crystal	space group	functional	result	experimental value
Li2TiTeO6	R3	MACE-MPA-0 (machine-learned potential)	stiffness matrix element C44 9.69 GPa; maximum zone-centre vibrational frequency of the computational cell 656.4 cm⁻¹; VRH Poisson's ratio 0.334	-
cubic perovskite SrRuO3	-	HSE06	stiffness matrix element C44 79.80 GPa; largest local magnetic moment (spin contribution) 1.244 μ_B; VRH Poisson's ratio 0.291; longitudinal sound velocity vl (polycrystalline) 7.120 km s⁻¹; transverse acoustic velocity vT in polycrystalline form 3.864 km s⁻¹; θD^el 560.4 K	SrRuO3 (Pnma): ordered moment = 1.4 μB (for Ru, neutron powder diffraction), Poisson's ratio = 0.343 (polycrystal, 97% dense, ultrasonic pulse-echo), longitudinal speed of sound = 6.312 km/s (polycrystal, 295 K, experimental column of Table IV), transverse speed of sound = 3.08 km/s (at 97% of the theoretical density, at room temperature, by ultrasonic pulse-echo, on a sintered polycrystal); SrRuO3 (orthorhombic distorted perovskite, Pnma): Debye temperature = 368 K (ceramic, calorimetric, thermal relaxation calorimetry)
tetragonal ScCo4Sn2Ge4	#121	PET-OMat-S (machine-learned potential)	stiffness matrix element C44 61.47 GPa; VRH Poisson's ratio 0.305; longitudinal sound velocity vl (polycrystalline) 5.106 km s⁻¹; transverse acoustic velocity vT in polycrystalline form 2.705 km s⁻¹; θD^el 355.0 K	-
tetragonal Y5IrZn4	#123	SevenNet-l3i5 (machine-learned potential)	stiffness matrix element C44 29.65 GPa; VRH Poisson's ratio 0.338; longitudinal sound velocity vl (polycrystalline) 3.917 km s⁻¹; transverse acoustic velocity vT in polycrystalline form 1.939 km s⁻¹; θD^el 229.8 K	-
rhombohedral Cs3K2LiBi2	#166	rev-vdW-DF2	stiffness matrix element C44 3.75 GPa; VRH Poisson's ratio 0.260; longitudinal sound velocity vl (polycrystalline) 2.138 km s⁻¹; transverse acoustic velocity vT in polycrystalline form 1.217 km s⁻¹; θD^el 113.4 K	-
SnGe2Si5	P-42m	PET-OMAD-S (machine-learned potential)	stiffness matrix element C44 52.80 GPa; VRH Poisson's ratio 0.263; empirically estimated Vickers hardness 6.290 GPa; longitudinal sound velocity vl (polycrystalline) 5.857 km s⁻¹; transverse acoustic velocity vT in polycrystalline form 3.320 km s⁻¹; θD^el 391.0 K	-
tetragonal Pd5CuIn4	#123	PET-MAD-S 1.6 (machine-learned potential)	stiffness matrix element C44 56.87 GPa; VRH Poisson's ratio 0.397	-
tetragonal Nb2Ir9Rh	#123	PET-OMat-S (machine-learned potential)	stiffness matrix element C44 229.9 GPa; VRH Poisson's ratio 0.244	-